L21 AlNi2Ta(110) slab, 10.5 Å thick / HSEsol+SOC / WF 4.5 eV
tetragonal Fe2Ir3Zn(101) slab (space group P4/mmm), 10.4 Å thick / hybrid DFT (HSE06) / mean density of states in a window of roughly ±0.2 eV centred on E_F 0.455 states/eV per atom / near-E_F spin polarization -14.34 % / largest atomic spin magnetic moment 3.478 μ_B
monoclinic Pb5SSe2Te2 (space group C2/m) / optPBE-vdW / hole eff. mass (directional harmonic avg.) 0.151 m_0
hexagonal AgPt3 (space group P-6m2), neutral nitrogen interstitial defect, Pt-rich limit, 36-atom supercell / DFT-PBEsol / formation energy E_f 2.7 eV
hexagonal BaSi2 (space group P6/mmm), cesium incorporated on the barium sublattice, with 4.17% cesium / DFT (r2SCAN) / mean density of states in a window of roughly ±0.4 eV centred on E_F 0.501 states/eV per atom
monoclinic CrNbO6Sr2 (space group C2/m) / DFT (r2SCAN) (remark: not the ground state) / largest atomic spin magnetic moment 2.484 μ_B
cubic perovskite FeO3Sr, potassium incorporated on the strontium sublattice, 1-in-8 replacement / r2SCAN+rVV10 / mean density of states in a window of roughly ±0.4 eV centred on E_F 0.147 states/eV per atom / near-E_F spin polarization 2.80 % / largest atomic spin magnetic moment 3.210 μ_B
Ta4W3Mo (space group Pmmm) / OFR2 / mean density of states in a window of roughly ±0.4 eV centred on E_F 0.799 states/eV per atom
tetragonal Cu2STe (space group I-42d), neutral sulfur vacancy, 32-site supercell / DFT (r2SCAN) / mean radial displacement of the defect's first coordination shell (positive outward) 0.944 Å / maximum atomic displacement in the host lattice 0.949 Å
orthorhombic In7Sn5 (space group Pmm2), aluminum incorporated on the tin sublattice (next to 6 In and 6 Sn), with 20% aluminum / r2SCAN+SOC (remark: doubtful) / mean density of states in a window of roughly ±0.4 eV centred on E_F 0.434 states/eV per atom
monoclinic B3HfN2Zr5 (space group Cm) / DFT (r2SCAN) / density 7.135 g/cm³ / mean distance to the closest neighbouring atom 2.315 Å / lattice parameter a 5.870 Å / b-axis lattice constant 10.09 Å / cell parameter along the c axis 5.806 Å / lattice parameter β (conventional cell) 109.8 degrees
orthorhombic Li3PTe4 (space group Pmn21) / PET-OMat-S (machine-learned potential) / incompressibility 19 GPa
monoclinic Ge2H6KRb (space group Pm) / DFT-PBEsol / average volume per atom 17 Å3/atom
tetragonal CuMoPt2 (space group P4/mmm), niobium incorporated on the molybdenum sublattice, 1-in-8 replacement / hybrid DFT (HSE06) / mean density of states in a window of roughly ±0.4 eV centred on E_F 0.439 states/eV per atom
monoclinic Ag2O3S (space group P21/c) / r2SCAN+D4 / average volume per atom 14 Å3/atom [experiment: volume 14.69 Å³/atom (diffraction)]
orthorhombic S2Sc2Se(100) slab (space group Immm), 7.4 Å thick / rev-vdW-DF2 / electron affinity χ 4.1 eV
CuPt-ordered AsIn2P, gallium incorporated on the indium sublattice (next to 3 As and 1 P), 1-in-14 replacement / hybrid DFT (HSE06) / calculated width of the largest electronic gap close to E_F 0.868 eV / calculated energy gap between occupied and unoccupied states 0.868 eV
tetragonal Ag2Cu2S4Ti (space group I-42m), phosphorus incorporated on the sulfur sublattice, 1-in-16 replacement / DFT-PBEsol (remark: doubtful: the moment doesn't fit the electron count, so bands are partly filled on this k-mesh) / calculated width of the largest electronic gap close to E_F 1.304 eV / calculated energy gap between occupied and unoccupied states 0.000 eV
titanite-type AlCaO5Ta, cadmium incorporated on the aluminum sublattice, 1-in-4 replacement / DFT (r2SCAN) / M_tot per cell 1 μ_B / largest atomic spin magnetic moment 0.254 μ_B
Ta3S2 (space group I4/mmm), W substituting for Ta (10-fold site), 1 in 15 / HSE12s / mean density of states in a window of roughly ±0.4 eV centred on E_F 0.388 states/eV per atom
orthorhombic AgGe3La2Zn4 (space group C222) / hybrid DFT (HSE06) / mean density of states in a window of roughly ±0.4 eV centred on E_F 0.211 states/eV per atom
orthorhombic AlC4CdGe2Mo8 (space group Imm2) / r2SCAN+rVV10 (remark: doubtful: it includes the strain energy of another functional's geometry) / mixing energy relative to Mo4AlGeC2 and Mo4CdGeC2 in the P-6m2 structure 5.611 meV atom⁻¹
monoclinic Au3O4 (space group P21/c), palladium incorporated on the gold sublattice (site 2 of 2), 1-in-12 replacement / hybrid DFT (HSE06) / mean density of states in a window of roughly ±0.4 eV centred on E_F 0.259 states/eV per atom
cubic BIr6Y2 (space group Fm-3m) / DFT (r2SCAN) / incompressibility 239 GPa